## YAu in Cmcm
GGA-PBEsol results
volume: 23 Å³ per atom
measured: YAu (Pm-3m): volume 22.54 Å³/atom (diffraction)

## MgZn2O3 in P3m1, +1.2% uniaxial strain along [11-20]
GGA-PBEsol results
volume: 12 Å³ per atom

## Sr4Bi2O in I4/mmm
SevenNet-0 (machine-learned potential) results
volume: 32 Å³ per atom

## GeIF3 in Cmc21, pressurized to 3 GPa
HSE06+D3 results
volume: 19 Å³ per atom

## vacancy-ordered double perovskite Cs2PtI6, -0.75% biaxial strain parallel to (111)
r²SCAN results
volume: 43 Å³ per atom
measured: unstrained Cs2PtI6 (Fm-3m): volume 38.59 Å³/atom (diffraction)

## K2LaYO4 in P2/m
r²SCAN results
volume: 17 Å³ per atom

## MgGeP2 in P-4m2
PET-OMat-S (machine-learned potential) results
volume: 23 Å³ per atom

## ZnBi2O6 in C2/m
r²SCAN results
volume: 13 Å³ per atom

## Ag2IrBr6 in R-3
BEEF-vdW results
volume: 30 Å³ per atom

## Ga3Al3N4P2 in P3m1, -1.5% uniaxial strain parallel to [11-20]
r²SCAN results
volume: 13 Å³ per atom

## Ni9ZnGa2 in P4/mmm
GGA-PBEsol results
volume: 11 Å³ per atom

## KRb5Ag2Br4 in C2/m, -2.25% uniaxial strain parallel to [100]
r²SCAN results
volume: 42 Å³ per atom

## CsKMgPb in P21/m
r²SCAN results
volume: 44 Å³ per atom

## InAl4N2As3 in I-4m2
GGA-PBEsol results
volume: 18 Å³ per atom

## TlPbI3 in Pnma
PET-MAD-S 1.6 (machine-learned potential) results
volume: 42 Å³ per atom
measured: TlPbI3 (Cmcm): volume 40.81 Å³/atom (diffraction)

## SnS in P63/mmc
LDA results
volume: 23 Å³ per atom
measured: SnS (Pnma): volume 24.19 Å³/atom (diffraction)